Simulation summary

HfNb2C2 in C2/m, No. 12
functional: optB88-vdW
mean atomic volume: 14.0 Å³/atom

ordered ZnSe0.8Te0.2 in I-4m2, No. 119, (100) biaxial strain, ε = +2%
functional: r²SCAN+D4
mean atomic volume: 24.2 Å³/atom

ordered Ir2Ge0.5Si0.5 in P4mm, No. 99
functional: HSE
mean atomic volume: 14.6 Å³/atom

K2TeS3 in Cc
functional: r²SCAN
mean atomic volume: 31.6 Å³/atom
experimental value: K2TeS3 (P21/c): volume 31.75 Å³/atom (293 K, diffraction)

K2AuAs in Cmcm, No. 63
functional: r²SCAN
mean atomic volume: 29.5 Å³/atom

In2GaAl3P6 in P-4m2, No. 115
functional: r²SCAN
mean atomic volume: 22.1 Å³/atom

HfPtS2Se2 in P-3m1, No. 164
functional: r²SCAN+D3(BJ)
mean atomic volume: 22.3 Å³/atom

Ag4PbSiS6 in Cm, No. 8
functional: AM05
mean atomic volume: 22.8 Å³/atom

Ti2Si2O7 in C2/m, No. 12
functional: MACE-MPA-0 (machine-learned potential)
mean atomic volume: 11.3 Å³/atom

ScCuSi in P63/mmc, No. 194, (0001) biaxial strain, ε = -1.6%
functional: r²SCAN-L
mean atomic volume: 15.8 Å³/atom

inverse Heusler Mn2RuSn in F-43m, No. 216
functional: GGA-PBEsol
mean atomic volume: 14.5 Å³/atom

V2Rh in Fd-3m, No. 227
functional: LDA
mean atomic volume: 12.6 Å³/atom

RhAl7 in P4/mmm, No. 123
functional: BEEF-vdW
mean atomic volume: 15.5 Å³/atom

AsS2 in C2/m
functional: r²SCAN+D3(BJ)
mean atomic volume: 22.4 Å³/atom

GeS2 in I-42d, No. 122
functional: HSE
mean atomic volume: 24.7 Å³/atom
experimental value: volume 22.88 Å³/atom (diffraction)

CaPb2SnTe4 in P4/mmm, No. 123
functional: MACE-MPA-0 (machine-learned potential)
mean atomic volume: 34.3 Å³/atom